Calculated properties

Compound; Space group; Case; Functional; Remark; Result; expt.
orthorhombic Ir2PdFeO6; No. 65; -; r²SCAN+U; -; enthalpy of formation -0.99 eV/atom; -
rhombohedral NO2; No. 160; -; r2SCAN meta-GGA; -; high-frequency dielectric constant ε∞ (r2SCAN) 3.95; -
cubic Ir2Nd; No. 227; -; DFT (PBE); 4f levels left out; calculated band gap Eg 0.00 eV; -
monoclinic LaOSe; No. 14; -; G₀W₀@r²SCAN (with r²SCAN's spin-orbit coupling added); -; "calculated minimum direct band gap (G0W0+SOC) 2.47 eV; calculated minimum direct gap minus fundamental gap from G0W0 with spin-orbit coupling 0.74 eV"; -
tetragonal Mn3YLa2P3O3; No. 129; -; PBEsol+DMFT at 600 K; -; share of the density of states projected onto magnetic ions at the poorer edge of that gap 39 %; -
orthorhombic Na2SiS3; No. 36; -; HSE06 hybrid DFT; -; calculated direct gap Eg^dir 4.29 eV; -
tetragonal RhLaP; No. 109; -; r2SCAN meta-GGA; -; atomic volume 20.6 Å^3/atom; -
triclinic Os3C5O5Br7; No. 1; -; r²SCAN+rVV10; -; calculated direct gap Eg^dir 0.77 eV; -
orthorhombic AcSCl; No. 62; (001) slab; DD-RSH-CAM, with the vacuum from r²SCAN; -; "depth of the valence band maximum below the vacuum level from DD-RSH-CAM 6.24 eV; electron affinity (EA) from the DD-RSH-CAM hybrid functional 1.36 eV"; -
monoclinic RuNiLaNaO6; No. 4; -; r²SCAN+U; -; "max. atomic moment 1.66 Bohr magnetons; saturation magnetic polarisation Js 0.40 T; absolute DOS spin polarization at EF 100 %; energy gain of the FM state over the most stable alternative spin configuration 5 meV per magnetic atom"; -
trigonal WLa2O6; No. 164; -; DFT (PBE); -; atomic volume 12.7 Å^3/atom; WLa2O6 (Pmn21): volume = 15.04 Å³/atom (298 K, diffraction)
Ca2RuH4; I4/mmm; -; r²SCANh; -; "calculated direct gap Eg^dir 0.48 eV; density 3.41 g/cm³; E_compound − E_competing phases 59 meV atom⁻¹"; -
inverse trirutile WCr2O6; -; -; r2SCAN meta-GGA; -; "max. atomic moment 2.36 Bohr magnetons; saturation magnetic polarisation Js 0.00 T; energy gain of the FM state over the most stable alternative spin configuration -23 meV per magnetic atom"; ordered moment = 2.14 μB (for Cr, 4.2 K)
trigonal AlNaH4; No. 152; -; DFT (PBE); -; enthalpy of formation -0.11 eV/atom; AlNaH4 (I41/a): formation enthalpy = -27 kcal/mol (298 K)
Cs2AgAlC6; Pmm2; -; r2SCAN meta-GGA; -; calculated band gap Eg 2.98 eV; -
Li3Ni4NbO8; C2/m; -; r²SCAN+U; -; "max. atomic moment 1.67 Bohr magnetons; saturation magnetic polarisation Js 0.31 T; energy gain of the FM state over the most stable alternative spin configuration -50 meV per magnetic atom"; -
rhombohedral SnRhTlBr6; No. 146; -; vdW-DF-cx; -; "density 5.87 g/cm³; E_compound − E_competing phases 18 meV atom⁻¹"; -
cubic Mn2Ge; No. 225; -; r2SCAN meta-GGA; -; magnetization M 0.00 μ_B/atom; -
rhombohedral Cu5Sc3Y2Ge5; No. 160; no spin; r2SCAN meta-GGA; -; atomic volume 17.5 Å^3/atom; -
monoclinic VAgO3; No. 15; -; DFT (PBE); -; "density 4.27 g/cm³; E_compound − E_competing phases -23 meV atom⁻¹; cohesive energy 5.15 eV/atom"; VAgO3 (orthorhombic): density = 5200 kg/m³, or 5.2 g/cm³
Rb3Li2I5; Imm2; -; r²SCAN+rVV10; -; enthalpy of formation -1.57 eV/atom; -
ThTaN3; Pnma; -; r2SCAN meta-GGA; -; "density 11.54 g/cm³; E_compound − E_competing phases -174 meV atom⁻¹; cohesive energy 7.36 eV/atom"; -
cubic FeMn2Se4; No. 227; -; r2SCAN meta-GGA; -; "density 5.38 g/cm³; E_compound − E_competing phases -30 meV atom⁻¹; cohesive energy 3.74 eV/atom; electronic density of states at the Fermi level N(EF) 0.35 per eV per atom"; -
tetragonal VAlLiF6; No. 102; -; r²SCAN+U; the magnetic order is undecided; "max. atomic moment 2.27 Bohr magnetons; saturation magnetic polarisation Js 0.00 T; energy gain of the FM state over the most stable alternative spin configuration 0.0 meV per magnetic atom"; -
rhombohedral CrBaF6; No. 166; -; r²SCAN+rVV10; -; magnetization M 0.25 μ_B/atom; -
rhombohedral Pb2O3; No. 167; gap: HSE06, wavelength: 589, thickness: 500; an independent-particle absorption spectrum (r²SCAN, shifted to HSE06's gap); -; "calculated absorption onset relative to the band gap 0.30 eV; polarization anisotropy of the absorption onset 0.07 eV; absorption coefficient at 589 nm 0.00 per μm; maximum theoretical power conversion efficiency (PCE) of a solar absorber layer 500 nm thick 3.5 %; real refractive index (589 nm) 2.43; birefringence Δn at 589 nm 0.074"; -
RbCrCl3; C2/c; -; r²SCAN+U+rVV10; -; atomic volume 26.0 Å^3/atom; -
tetragonal AuLi5O4; No. 82; -; r²SCANh; -; magnetization M 0.00 μ_B/atom; -
monoclinic HfLi2O3; No. 15; -; DFT (PBE); -; "density 6.49 g/cm³; E_compound − E_competing phases -19 meV atom⁻¹; cohesive energy 5.93 eV/atom"; HfLi2O3 (Cc): density = 6.54 g/cm³ (directly measured, not X-ray density)
KTlO2; I-42d; -; r2SCAN meta-GGA; -; atomic volume 18.7 Å^3/atom; -
rhombohedral MnTeO3; No. 148; -; r²SCAN+U; -; atomic volume 16.3 Å^3/atom; -
orthorhombic CoAgF3; No. 74; -; r²SCAN+U; -; "density 5.92 g/cm³; E_compound − E_competing phases -4 meV atom⁻¹"; -